Simulation summary

Within r2SCAN+D3(BJ), TaMoC2 (space group P4/mmm) (+2% strain applied along the [110] axis) is found to have an atomic volume of 10.8 Å^3/atom.
Sn3Si4Ge7 (space group R3m) was studied in CHGNet 0.3.0 (machine-learned potential) (remark: doubtful: it relaxed to a cell whose proportions differ from the given one's by over 8%), where its atomic volume equals 25.0 Å^3/atom.
Within CHGNet 0.3.0 (machine-learned potential), RhCu (space group P-6m2) (-2% equibiaxial strain in (0001)) is found to have an atomic volume of 13.0 Å^3/atom.
BaNi2Hf2O8 (space group R-3) was studied in PBE+U, where its atomic volume equals 15.2 Å^3/atom.
NiCuAl2 (space group P4/mmm) (+3.6% equibiaxial strain in (001)) was studied in PW91, where its atomic volume equals 13.0 Å^3/atom.
ordered Mg0.5Zn0.5O (space group C2/m) (-2.4% strain applied along the [100] axis) was studied in MACE-MPA-0 (machine-learned potential), where its atomic volume equals 9.8 Å^3/atom.
HfTiVN3 (space group P-3m1) was studied in GGA-PBEsol, where its atomic volume equals 9.7 Å^3/atom.
Within MACE-MPA-0 (machine-learned potential), Ba3SnHf2O9 (space group P4/mmm) is found to have an atomic volume of 14.8 Å^3/atom.
Within r²SCAN, LiAgF4 (space group P21/c) (+3% uniaxial strain along [100]) is found to have an atomic volume of 13.0 Å^3/atom.
In the lab, CsPbCl3 (Pm-3m) shows a volume of 35.22 Å³/atom (diffraction). Within LAK, cubic CsPbCl3 is found to have an atomic volume of 36.9 Å^3/atom.
Within PET-OMAD-S (machine-learned potential), Au6SnGe (space group Pmm2) is found to have an atomic volume of 17.8 Å^3/atom.
Within GGA-PBE, Ga4NP2As (space group Amm2) (at 8 GPa) is found to have an atomic volume of 17.7 Å^3/atom.
Zr2GeO6 (space group P-3m1) was studied in r²SCAN, where its atomic volume equals 10.4 Å^3/atom.
Within PW91, CoNi4Si10 (space group Immm) (+1% strain applied along the [001] axis) is found to have an atomic volume of 13.5 Å^3/atom.
SrCaPI (space group Pmm2) (external pressure of 4.5 GPa) was studied in optB88-vdW, where its atomic volume equals 36.3 Å^3/atom.
In experiments on CaSi2 (P-3m1), the volume is 22.25 Å³/atom (diffraction). CaSi2 (space group Fm-3m) was studied in GGA-PBEsol, where its atomic volume equals 23.1 Å^3/atom.
Within r²SCAN, RuCoNiAl6 (space group P3m1) is found to have an atomic volume of 15.4 Å^3/atom.
Al2NP (space group R3m) (+1.6% strain applied along the [1-100] axis) was studied in r²SCAN, where its atomic volume equals 15.2 Å^3/atom.
Within GFN1-xTB (tight binding), ordered Sn0.375Si0.125Ge0.5 (space group Amm2) (-0.8% strain applied along the [001] axis) is found to have an atomic volume of 25.9 Å^3/atom.
MgZn3SnO6 (space group R3m) (+0.5% strain applied along the [1-100] axis) was studied in GGA-PBE, where its atomic volume equals 12.3 Å^3/atom.
Cd5Zn3SSe7 (space group R3m) was studied in Stillinger-Weber (force field), where its atomic volume equals 25.4 Å^3/atom.
Within PET-OMat-S (machine-learned potential), K2PbCuBr6 (space group Fm-3m) is found to have an atomic volume of 33.5 Å^3/atom.
Mg2SnSiN4 (space group C2) (at 16 GPa) was studied in r²SCAN, where its atomic volume equals 11.2 Å^3/atom.
Within PET-OMat-S (machine-learned potential), RuCoPtNi (space group Pmmm) is found to have an atomic volume of 12.9 Å^3/atom.
Within GGA-PBEsol, ZrZn2Al (space group P4/mmm) is found to have an atomic volume of 16.2 Å^3/atom.
Within PBE+D3(BJ), SbF4I (space group P4/nmm) is found to have an atomic volume of 19.7 Å^3/atom.
TiTaW2 (space group P4/mmm) was studied in PW91, where its atomic volume equals 16.6 Å^3/atom.
Within PET-MAD-S 1.6 (machine-learned potential), Y2In2AlN5 (space group Imm2) is found to have an atomic volume of 12.6 Å^3/atom.
Within SevenNet-l3i5 (machine-learned potential), PbTi2SnO6 (space group P4/mmm) (at 3 GPa) is found to have an atomic volume of 12.3 Å^3/atom.
B2S2Te (space group I41md) (-1.2% strain applied along the [110] axis) was studied in GGA-PBE, where its atomic volume equals 17.0 Å^3/atom.
ordered GaTe0.75Se0.25 (space group P3m1) (+0.75% equibiaxial strain in (0001)) was studied in PBE+D3(BJ), where its atomic volume equals 28.9 Å^3/atom.
Within GGA-PBE, In3AlSbN3 (space group Pmm2) is found to have an atomic volume of 18.5 Å^3/atom.